DFT results

At the HSE06 hybrid DFT level, Ca₃GeO [Imma] (+2% uniaxial strain along [100]) shows a calculated smallest direct gap of 0.542 eV, an energy relative to the unstrained cell of 3.169 meV/atom and a uniaxial stress, positive in tension of 2.384 GPa. As measured, unstrained Ca3GeO (Imma) has a band gap of 0.8 eV (powder, diffuse reflectance). According to DFT (PBEsol), rhombohedral perovskite BiAlO₃ has a volume of 11.0 Å³ per atom. At the TASK level, CHCl3 [P63] (at 8 GPa) (remark: doubtful) shows a hole mass (harmonic mean over directions) of 2.646 m_e. At the r2SCAN meta-GGA level, orthorhombic AgAlO₂ shows a lattice constant a of 5.391 Å, a lattice constant b of 6.969 Å, a lattice constant c of 5.421 Å, a density of 5.441 g/cm³, a mean distance to the nearest neighbour of 1.904 Å and a shortest distance from O to its first shell of neighbours of 1.754 Å. Experiment gives AgAlO2 (Pna21) a = 5.431, b = 6.98, c = 5.375 Å (diffraction, on the paper's own axes). According to HSE06 hybrid DFT, Ga₃B₃P₂Sb₄ [Cm] has a calculated band gap of 0.64 eV. At the DFT (PBEsol) level, Ti₃W₃C₄ [P3m1] shows a density of states within about 0.2 eV of the Fermi level of 0.704 states/eV per atom. According to HSE06 hybrid DFT, K2H4SnS2O10 [P-1] has a calculated band gap of 4.60 eV. According to WC, Na₂ZnSnCl₆ [R3] has a volume of 24.4 Å³ per atom. At the DFT-LDA level, Cu₂CoSe₃ [Pmmn] shows a density of states within about 0.4 eV of the Fermi level of 0.715 states/eV per atom. According to AM05, InGa3AsBi3 [Amm2] has a volume of 31.5 Å³ per atom. At the DFT (PBEsol) level, Zn₃AsCl₃ [Pm] shows a bulk modulus of 27 GPa. At the DFT (PBEsol) level, BaCo2Si [P63/mmc] shows a formation energy of -0.25 eV per atom.